First-principles data

* intermetallic Pt₄In₃Tl (Fmmm): optPBE-vdW density of states within about 0.2 eV of the Fermi energy 0.414 states/eV per atom
* intermetallic Mg₇Sn (Fm-3m), ε_biax = +3% in the (001) plane, all other strains zero: PBEsol density of states within about 0.2 eV of the Fermi energy 0.410 states/eV per atom, elastic strain energy 11.18 meV/atom, average of the two in-plane principal stresses (tension taken as positive) 2.420 GPa
* FeAs (iron arsenide) (I4₁md): rev-vdW-DF2 density of states within about 0.2 eV of the Fermi energy 0.527 states/eV per atom, avg. Fermi velocity vF 3.285 10⁵ m/s, spin polarization around the Fermi energy -12.86 %, largest atomic spin magnetic moment 1.392 μB; vs experiment: FeAs (orthorhombic MnP-type, Pnma): ordered moment = 0.5 μB (powder, for Fe, 12 K, neutron diffraction)
* Mo2CrNiN (P4/mmm), on the lattice of Mo2CrPtN: AM05+SOC density of states within about 0.2 eV of the Fermi energy 1.091 states/eV per atom, largest atomic spin magnetic moment 0.700 μB, magnitude of the largest atomic orbital magnetic moment 0.011 μB